First-principles data

1. trigonal SrZn₂Sb₂ (P3̄m1): r2SCAN calculated bandgap 0.00 eV [measured: band gap 0.27 eV (polycrystal, thermal gap from the Seebeck maximum)]
2. Zr3GeO (Cmcm): anisotropic Eliashberg theory in r²SCAN anisotropic Eliashberg Tc with the r2SCAN functional (incl. SOC correction, if any) 0.1 K
3. rhombohedral ScMg₃Rh₄ (R3̄m), (011̄8) surface: r2SCAN surface energy σ 1.75 J/m2
4. rhombohedral Sc₂BiSb (R3̄m): Meep, on r²SCAN wire-grid polarizer extinction ratio at 365 nm 31.7 dB, WGP transmission T (λ = 365 nm) 65 %
5. rock-salt TbTe: PBEsol (remark: 4f moments left out) magnetic moment per atom 0.00 μB/atom
6. CaLaCoNbO6 (Pc): r²SCAN+U volume 12.4 Å³/atom
7. MgSn2O3 (Pnma), temperature: 300, mass of: O, mass: 64.0: Boltzmann equation in r²SCAN, with O's mass set to 64 average lattice thermal conductivity at 300 K (BTE, r2SCAN) with the atomic mass of one element changed 2.84 W/(m·K), phonon thermal conductivity κph in the highest-κ direction at 300 K, from the Boltzmann equation with r2SCAN and a modified mass for one element 4.20 W/(m·K), lowest directional κL at 300 K (r2SCAN, phonon BTE, mass of one element altered) 2.06 W/(m·K), lattice thermal conductivity anisotropy κ_max/κ_min at 300 K with one element's mass changed (BTE, r2SCAN) 2.04, κ_lat (avg., isotopically pure, 300 K, r2SCAN-BTE, mass of one element modified) 2.86 W/(m·K), mean fractional linewidth ⟨Γ/ω⟩ at T = 300 K from the phonon BTE (r2SCAN, one element assigned a different mass) 3.02 %
8. monoclinic Y₃U₂O₁₀ (C2/m), (312̄) surface: r2SCAN surface energy σ 0.94 J/m2
9. tetragonal MgHgSe₂ (P4̄m2): ensemble Monte Carlo (on r²SCAN's valleys corrected by HSE06) relative decrease in electron velocity between the peak-velocity field and twice that field 26 %, peak electron drift velocity 1.67 10⁷ cm/s, E-field to attain 90% of max. electron velocity 27 kV/cm, longitudinal electron mobility (∥ E, Monte Carlo) 550 cm²/(V s), field Ep at the maximum of the electron velocity-field characteristic 35 kV/cm, average electron energy at 100 kV/cm 1.056 eV
10. orthorhombic AgMg₂GaS₄ (Pmn2₁), temperature: 600, bands: hse06, carriers: holes, doping: 19: r²SCAN's bands fitted to HSE06's (with spin-orbit coupling) input bandgap (HSE06+SOC) 3.42 eV
11. zircon (ZrSiO₄): an optimally tuned hybrid (PBE-based, with a spin-orbit correction) calculated optimally tuned hybrid-functional separation between the lowest direct gap and the fundamental gap 0.32 eV
12. CaAgAs (Pnma), temperature: 300: Boltzmann equation in the hybrid HSE06 average κL at 300 K (HSE06, BTE) 1.31 W/(m·K), lattice contribution to the thermal conductivity at 300 K, minimized over direction (Boltzmann equation, HSE06 hybrid functional) 1.19 W/(m·K), ratio of maximum to minimum directional lattice thermal conductivity at 300 K from the Boltzmann transport equation with HSE06 1.29, average phonon linewidth as a percentage of frequency at 300 K from a BTE calculation at the HSE06 level 3.50 %, coherence fraction κC/κL at 300 K (HSE06, BTE) 18.00 %